First-principles data

orthorhombic Pb2SbTaO6 (space group #38) by DFT (PBEsol) => volume 15.4 Å³/atom
YbYH2O4 (space group Pm), on the lattice of LaYH2O4 by DFT (PBEsol) (remark: doubtful) => hole mass (harmonic mean over directions) 1.534 m_e
monoclinic LuGa3O6 (space group #8) by MACE-MPA-0+D3(BJ) (machine-learned potential) (remark: without LO-TO splitting) => top optical phonon 702 cm-1
rhombohedral ordered Sc0.4In0.4Ga0.2N (space group #160), biaxially strained by +1% in the (0001) plane, cell otherwise fixed by DFT (PBEsol) => mean electron mass 0.34 m_e
NaCaAsO4 (space group Pnma), +4.5% biaxial strain in the (001) plane, other dimensions held by PET-OMat-S (machine-learned potential) => energy relative to the unstrained cell 23.89 meV/atom, mean in-plane stress, positive in tension 5.168 GPa
orthorhombic ordered PbZr0.5Ti0.5O3 (space group #38), under uniaxial strain of -2% in the [010] direction by PET-OMat-S (machine-learned potential) => energy relative to the unstrained cell 2.046 meV/atom, uniaxial stress, positive in tension -2.020 GPa
NaKTaNbO6 (space group R3) by optB86b-vdW (remark: doubtful) => hole mass (harmonic mean over directions) 1.956 m_e
tetragonal Ba2YTaO6 (space group #123), uniaxial strain ∥ [110]: +2%, transverse dimensions constant by DFT (PBEsol) => mean electron mass 0.63 m_e
tetragonal HfGeN2 (space group #129) by MACE-MPA-0 (machine-learned potential) (remark: without LO-TO splitting) => top optical phonon 524 cm-1
orthorhombic ordered Zr0.25Ti0.75O2 (space group #21), uniaxial strain ∥ [001]: +3%, transverse dimensions constant by GFN1-xTB (tight binding) (remark: doubtful) => mean electron mass 1.38 m_e
trigonal ordered Si0.5Ge0.5 (space group #156) by PET-OMAD-S (machine-learned potential) => volume 21.2 Å³/atom
3C-SiC, ε_biax = -2% in the (001) plane by non-SCC DFTB (tight binding) => lowest optical phonon at the zone centre (negative if imaginary) 845.4 cm⁻¹
cubic Ru (space group #225) by DFT (PBEsol) => volume 13.4 Å³/atom; vs measured: Ru (P63/mmc): volume 13.55 Å³/atom (diffraction)
orthorhombic RuSe2 (space group #58), under uniaxial strain of -0.8% in the [010] direction by DFT (PBEsol) (remark: doubtful) => mean electronic relative permittivity 19.48, long-wavelength refractive index (mean over directions) 4.413
trigonal ordered ZrS0.25Se1.5Te0.25 (space group #156), ε_biax = +1% in the (0001) plane by PBE+D3(BJ) => strain normal to the (0001) plane -0.451 %
tetragonal Ga2PN (space group #115) by DFT (PBEsol) (remark: without LO-TO splitting) => top optical phonon 493 cm-1
InGaN2 (space group P-4m2), -1% uniaxial strain along [100] by GFN1-xTB (tight binding) => energy relative to the unstrained cell 0.506 meV/atom, uniaxial stress, positive in tension -1.100 GPa
rhombohedral Cr2AlNbSe6 (space group #146), ε_biax = +1.5% in the (0001) plane by DFT (PBEsol) => strain normal to the (0001) plane -1.562 %
hexagonal WC (space group P-6m2), +1% biaxial strain in the (0001) plane by r2SCAN meta-GGA => density of states within about 0.2 eV of the Fermi level 0.139 states/eV per atom, energy relative to the unstrained cell 5.780 meV/atom, mean in-plane stress, positive in tension 8.726 GPa
monoclinic GeC5Si2 (space group #8), under uniaxial strain of +1% in the [100] direction by DFT (PBE) => volume 9.7 Å³/atom
hexagonal TiMoN2 (space group #187) by DFT (PBEsol) => energy of formation -1.16 eV/atom
cubic Cu3AgBr4 (space group #215) by DFT-LDA => mean electron mass 0.15 m_e
tetragonal Fe5Co2PdNi2 (space group #123), under uniaxial strain of -1.5% in the [001] direction by DFT (PBE) => volume 12.0 Å³/atom
As2Se3, atomically thin sheet by HSE06@PBE => ionization energy 5.54 eV
orthorhombic ordered W0.5Mo0.5Si2 (space group #65) by PET-OMAD-S (machine-learned potential) => volume 13.3 Å³/atom
tetragonal TaWRu3Co3 (space group #99), ε_biax = -0.75% in the (001) plane by r2SCAN meta-GGA => lattice constant a 3.714 Å, lattice constant c 7.487 Å, density 13.59 g/cm³, mean distance to the nearest neighbour 2.582 Å, shortest distance from W to its first shell of neighbours 2.601 Å, longest distance from W to its first shell of neighbours 2.691 Å
tetragonal Na2SbNbO6 (space group #123) by DFT (PBE) => calculated smallest direct gap 1.615 eV
orthorhombic ordered CsTlBr1.5Cl1.5 (space group #42), under uniaxial strain of -0.8% in the [010] direction by r2SCAN0 => calculated band gap 2.05 eV
tetragonal Ba2ZrTaO6 (space group #123) by DFT (PBEsol) (remark: without LO-TO splitting) => top optical phonon 659 cm-1
WMoS4 (space group P-3m1), +1.5% biaxial strain in the (0001) plane, other dimensions held by MACE-MPA-0+D3(BJ) (machine-learned potential) => energy relative to the unstrained cell 8.380 meV/atom, mean in-plane stress, positive in tension 4.807 GPa
wurtzite CdS by DFT (PBEsol) => volume 24.8 Å³/atom; vs measured: volume 25.12 Å³/atom (diffraction)
CsCl-type CsI (space group Pm-3m) by GW (G0W0@LDA) => calculated band gap 5.57 eV; vs measured: band gap 6.2 eV